Calculated properties

1. trigonal Ge5Si3 (space group P3m1), uniaxially strained by +3.6% along [1-100]: DFT-PBE (remark: without LO-TO splitting) maximum zone-center phonon frequency (no LO-TO splitting) 447 cm⁻¹
2. tetragonal KO8Rb2V (space group I-42m): DFT (LDA) calculated energy gap 1.02 eV
3. CdI2-type hafnium diselenide: PBE+D3(BJ) second-order elastic constant C33 47.72 GPa, second-order elastic constant C44 14.72 GPa
4. tetragonal MoO6W (space group P4/mmm): DFT-PBE (remark: without LO-TO splitting) maximum zone-center phonon frequency (no LO-TO splitting) 909 cm⁻¹
5. cubic BCr2FeMo3 (space group Fd-3m): DFT-PBE lattice constant a 11.25 angstrom
6. trigonal zinc silicon nitride (space group P3m1), (0001) plane strained biaxially by +2.4%, remaining dimensions unchanged: B3LYP calculated energy gap 2.05 eV
7. trigonal Al6Ni2Ru (space group P-3m1): PET-OMat-S (machine-learned potential) heat of formation -0.39 eV atom⁻¹
8. tetragonal PZT 50/50 (space group P4mm), (001) plane strained biaxially by +2.4%, remaining dimensions unchanged: CHGNet 0.3.0 (machine-learned potential) (remark: doubtful: it relaxed to a cell whose proportions differ from the given one's by over 8%) strain-induced change in total energy 10.68 meV/atom, mean in-plane stress σ∥ (positive = tensile) 4.808 GPa
9. orthorhombic Co5Fe6Ni (space group Pmmm), uniaxially strained by -1.6% along [010]: MACE-MPA-0 (machine-learned potential) mean atomic volume 11.6 Å^3/atom
10. alpha-cristobalite silica (space group P41212), uniaxially strained by +2% along [001]: HSE06@PBE calculated Eg^dir 7.378 eV; vs experiment: unstrained SiO2 (P42/mnm): optical gap = 8.75 eV (single crystal, 290 K, optical absorption threshold)
11. orthorhombic vanadium monoselenide (space group Cmcm), [010], [001] shear strain component = +0.75%: DFT-PBEsol magnetization M 0.00 Bohr magnetons per atom
12. monoclinic SSe7Sn2Zr2 (space group Cm): DFT (LDA) (remark: doubtful) DOS within ~0.4 eV of EF 0.268 states/eV per atom
13. L10 FeNi (space group P4/mmm), -1% biaxial strain in the (001) plane: DFT-PBEsol DOS within ~0.2 eV of EF 0.648 states/eV per atom, ⟨vF⟩ 4.531 10⁵ m/s, spin polarisation in the vicinity of the Fermi level -25.74 %, largest single-site spin moment (m_max) 2.493 μ_B, strain-induced change in total energy 2.333 meV/atom, mean in-plane stress σ∥ (positive = tensile) -3.050 GPa; vs experiment: unstrained Fe0.5Ni0.5 (alloy, Fm-3m): ordered moment = 2.54 μB (single crystal, for Fe, 300 K, disordered, neutron scattering)
14. rhombohedral Hg2SSe (space group R-3m): MACE-MPA-0 (machine-learned potential) mean atomic volume 23.3 Å^3/atom
15. rhombohedral AlCu (space group R-3m): PW91 DOS within ~0.2 eV of EF 0.305 states/eV per atom, ⟨vF⟩ 9.796 10⁵ m/s
16. ZrSeTe (space group P3m1): rev-vdW-DF2 mean atomic volume 27.6 Å^3/atom